{"compound": "CuInC2O6", "space_group": "R-3", "system": "+2.25% (0001) biaxial strain", "method": "PBEsol+D3(BJ)", "calculated minimum direct energy gap [eV]": 0.218}
{"compound": "SnBiSbTe4", "system": "two-dimensional crystal, under an in-plane biaxial strain of +1.5%", "method": "PBE0@PBE", "calculated minimum direct energy gap [eV]": 1.599}
{"compound": "Ag3AsSe3", "space_group": "R3c", "system": "at 1.5 GPa", "method": "r²SCAN", "calculated minimum direct energy gap [eV]": 1.375}
{"compound": "Mo4SSeTe6", "space_group": "P3m1", "system": "-0.8% biaxial strain in the (0001) plane", "method": "r²SCAN+rVV10", "calculated minimum direct energy gap [eV]": 0.428}
{"compound": "GeSi3O8", "space_group": "C2", "system": "+4.5% biaxial strain in the (001) plane", "method": "HSE06@PBE", "calculated minimum direct energy gap [eV]": 6.253}
{"compound": "LaYAl2O6", "space_group": "Imm2", "method": "HSE", "calculated minimum direct energy gap [eV]": 5.721}
{"compound": "HfGeSi2O8", "space_group": "I-4m2", "method": "MS2", "calculated minimum direct energy gap [eV]": 1.918}
{"compound": "Ba2SnPbO6", "space_group": "P4/mmm", "system": "-3% biaxial strain in the (100) plane, other dimensions held", "method": "PBE+D3(BJ)", "calculated minimum direct energy gap [eV]": 0.589}
{"compound": "ZnO", "space_group": "F-43m", "system": "+2% biaxial strain in the (111) plane", "method": "GW (G₀W₀@PBE)", "calculated minimum direct energy gap [eV]": 1.521, "experimental value": "unstrained ZnO (zinc blende, F-43m): band gap = 3.27 eV"}
{"compound": "HfSiC2", "space_group": "P3m1", "method": "GW (G₀W₀@PBE)", "calculated minimum direct energy gap [eV]": 1.331}
{"compound": "lanthanum oxide", "space_group": "P6/mmm", "system": "initialized in the P-62m phase", "method": "GW (G₀W₀@PBE)", "calculated minimum direct energy gap [eV]": 2.998, "experimental value": "La2O3 (C-form, Ia-3): optical gap = 5.6 eV (film, onset of strong absorption, UV absorption edge)"}
{"compound": "Ba3Zr2SnO9", "space_group": "Cmmm", "method": "GGA-PBE", "calculated minimum direct energy gap [eV]": 3.816}
{"compound": "MnPSe3", "space_group": "R-3", "system": "at 2 GPa", "method": "HSE", "calculated minimum direct energy gap [eV]": 2.056, "highest spin moment of any atom [μB]": 4.426, "experimental value": "MnPSe3 (R-3) at ambient pressure: ordered moment = 4.74 μB (for Mn, 4.2 K, neutron powder diffraction); MnPSe3 (rhombohedral van der Waals layered, R-3) at ambient pressure: band gap = 2.27 eV (optical absorption)"}
{"compound": "La3LuO6", "space_group": "Cm", "method": "HSE", "calculated minimum direct energy gap [eV]": 5.524}
{"compound": "GaAl2Sb3", "space_group": "Imm2", "method": "GW (G₀W₀@PBE)", "calculated minimum direct energy gap [eV]": 1.652}
{"compound": "ordered W0.75Mo0.25Se2", "space_group": "Pmm2", "method": "PBE0@PBE", "calculated minimum direct energy gap [eV]": 2.216}
{"compound": "strontium titanate", "space_group": "P63/mmc", "system": "+1% [1-100] uniaxial strain", "method": "GGA-PBEsol", "calculated minimum direct energy gap [eV]": 1.888, "experimental value": "unstrained SrTiO3 (perovskite, Pm-3m): smallest direct gap = 3.75 eV (ellipsometry)"}
{"compound": "ordered Hg0.5Zn0.5F2", "space_group": "I41/amd", "method": "DFT-LDA", "calculated minimum direct energy gap [eV]": 1.435}
{"compound": "ZrSiO4", "space_group": "F-43m", "system": "on the lattice of GeSiO4", "method": "SCAN", "calculated minimum direct energy gap [eV]": 5.467}
{"compound": "La2ScAlO6", "space_group": "R-3", "system": "+1.6% (0001) biaxial strain", "method": "PBE0", "calculated minimum direct energy gap [eV]": 6.761}
{"compound": "TiO2", "space_group": "Fm-3m", "system": "on the lattice of HfO2", "method": "GGA-PBE", "calculated minimum direct energy gap [eV]": 1.460, "experimental value": "unstrained TiO2 (anatase, I41/amd): smallest direct gap = 3.5 eV"}
{"compound": "GaAlN2", "space_group": "P3m1", "system": "+2.4% biaxial strain in the (0001) plane", "method": "GGA-PBEsol", "calculated minimum direct energy gap [eV]": 2.496}
{"compound": "gamma-silver sulfide iodide", "method": "GW (G₀W₀@LDA)", "calculated minimum direct energy gap [eV]": 1.315, "experimental value": "Ag3SI (α, Im-3m): optical gap = 1.47 eV (298 K, quenched, photoacoustic spectroscopy)"}
{"compound": "Mg5Zn2S7", "space_group": "Immm", "method": "GGA-PBEsol", "calculated minimum direct energy gap [eV]": 1.240}
{"compound": "TiWO5", "space_group": "Pmm2", "system": "+0.8% uniaxial strain along [010]", "method": "DFT-LDA", "remark": "doubtful: the gap is so narrow that the bands may be crossed or inverted", "calculated minimum direct energy gap [eV]": 0.413}
{"compound": "cubic gallium nitride", "method": "HSE", "calculated minimum direct energy gap [eV]": 3.053, "experimental value": "band gap = 3.3 eV (zincblende, low temperature)"}
{"compound": "SnZnO2", "space_group": "P4mm", "system": "at 0.5 GPa", "method": "mBJ", "calculated minimum direct energy gap [eV]": 2.487}
{"compound": "Zn4WO7", "space_group": "F-43m", "system": "-1% (111) biaxial strain", "method": "HSE06@PBE", "calculated minimum direct energy gap [eV]": 4.796}
{"compound": "KLaAu4O8", "space_group": "I-4", "system": "+2% (001) biaxial strain", "method": "HSE06@PBE", "calculated minimum direct energy gap [eV]": 3.328}
{"compound": "WMoSe2Te2", "space_group": "P-6m2", "system": "-0.5% biaxial strain in the (0001) plane", "method": "DFT-LDA", "calculated minimum direct energy gap [eV]": 0.445}
{"compound": "ordered Sn0.375Si0.125Ge0.5", "space_group": "Cm", "system": "+1% (001) biaxial strain", "method": "PBE0", "remark": "doubtful: the k-mesh, or the interpolation on it, may be too coarse", "calculated minimum direct energy gap [eV]": 0.510}
{"compound": "ordered W0.75Mo0.25S2", "space_group": "P-6m2", "method": "DFT-LDA", "calculated minimum direct energy gap [eV]": 1.563, "experimental value": "W0.75Mo0.25S2 (alloy, P63/mmc): band gap = 2.27 eV (1 layer, 300 K, scanning tunnelling spectroscopy)"}